DFT results

CoCrCl6 [C2] was studied in r²SCAN+U+rVV10, where its E_f equals -1.07 eV/atom. Within r²SCAN+rVV10, rhombohedral Sn2SbTe [R3m, rhombohedral] is found to have an E_f of -0.07 eV/atom. monoclinic TbHo3S6 [P2_1/m, monoclinic] was studied in r2SCAN meta-GGA, where its E_f equals -2.41 eV/atom. tetragonal Ba3CrO5 [I4/mcm, tetragonal] was studied in r²SCAN+U, where its E_f equals -2.80 eV/atom. triclinic CuNbO3F [P-1, triclinic] was studied in r2SCAN meta-GGA, where its E_f equals -2.29 eV/atom. monoclinic Bi2In4S9 [P2_1/m, monoclinic] was studied in r²SCAN+rVV10, where its E_f equals -0.67 eV/atom. trigonal TlBeSbCl6 [P3, trigonal] was studied in r²SCAN+rVV10, where its E_f equals -1.29 eV/atom. A randomly mixed alloy of FePd0.5Pt0.5 [P4/mmm, tetragonal] was studied in r2SCAN meta-GGA, where its E_f equals -0.24 eV/atom. triclinic Re2TeSeS2 [P-1, triclinic] was studied in r²SCAN+rVV10, where its E_f equals -0.47 eV/atom. Within r2SCAN meta-GGA, tetragonal Ti6C2O [P4_2/mnm, tetragonal] is found to have an E_f of -1.18 eV/atom. Within r²SCAN+rVV10, orthorhombic BaCaZn [Cmcm, orthorhombic] is found to have an E_f of -0.13 eV/atom. Experiment gives BaAl2O4 (P63) a formation enthalpy of -2324 kJ/mol (298 K, Kubaschewski's thermochemical tables). Within r2SCAN meta-GGA, hexagonal BaAl2O4 [P6_322, hexagonal] is found to have an E_f of -3.32 eV/atom. 2H-AgNiO2 [P63/mmc] was studied in r2SCAN meta-GGA, where its E_f equals -0.81 eV/atom. TlNbOI4 [C2] was studied in r²SCAN+rVV10, where its E_f equals -1.08 eV/atom. Within r2SCAN meta-GGA, cubic GaAl3As4 [P-43m, cubic] is found to have an E_f of -0.58 eV/atom. Within r²SCAN+rVV10, AgC2N3 [P3121] is found to have an E_f of 0.39 eV/atom. Within r2SCAN meta-GGA, tetragonal Mg2ZnN2 [I4/mmm, tetragonal] is found to have an E_f of -0.61 eV/atom. Within r2SCAN meta-GGA, a randomly mixed alloy of VSbO5 [C2/c, monoclinic] is found to have an E_f of -1.91 eV/atom. La2Cr2Si2C [I4/mmm] was studied in r²SCAN+rVV10, where its E_f equals -0.43 eV/atom. half-Heusler MgNiBi was studied in r2SCAN meta-GGA, where its E_f equals -0.21 eV/atom. A randomly mixed alloy of Ir0.267Si0.733C [F-43m, cubic] was studied in r2SCAN meta-GGA, where its E_f equals 0.12 eV/atom. Within r2SCAN meta-GGA, Ta5NbC6 [C2/m] is found to have an E_f of -0.68 eV/atom. Within r2SCAN meta-GGA, orthorhombic perovskite SmNiO3 is found to have an E_f of -2.49 eV/atom. Within r2SCAN meta-GGA, a randomly mixed alloy of Co21Ga0.5Hf1.5B6 [Fm-3m, cubic] is found to have an E_f of -0.19 eV/atom. Within r2SCAN meta-GGA, Zr2CO [R3m] is found to have an E_f of -1.91 eV/atom. Within r²SCAN+rVV10, a random alloy of BN0.625P0.375 [P63/mmc] (remark: The cell didn't keep the structure that is given, since its atoms moved up to 1.5 Å from their sites, the atoms of one kind of site moved 0.48 Å together and it was strained by 20%, so its values are those of a distorted form) is found to have an E_f of -0.66 eV/atom. Within r²SCAN+rVV10, rhombohedral Cd3SnCl8 [R-3m, rhombohedral] is found to have an E_f of -1.34 eV/atom. Within r2SCAN meta-GGA, a randomly mixed alloy of Y0.375La0.625VO4 [I4_1/amd, tetragonal] is found to have an E_f of -3.28 eV/atom. Within r2SCAN meta-GGA, Cu2HgSnS4 [I-42m] is found to have an E_f of -0.39 eV/atom. Within r²SCAN+rVV10, C4H5CdN3O6 [P21/c] is found to have an E_f of -0.79 eV/atom. Within r2SCAN meta-GGA, a randomly mixed alloy of W0.267Mo0.733B [Cmcm, orthorhombic] is found to have an E_f of -0.48 eV/atom. A randomly mixed alloy of Y0.5Ga1.5Se3 [Cc, monoclinic] was studied in r2SCAN meta-GGA (remark: The cell didn't keep the structure that is given, since its atoms moved up to 1.9 Å from their sites, so its values are those of a distorted form), where its E_f equals -0.97 eV/atom.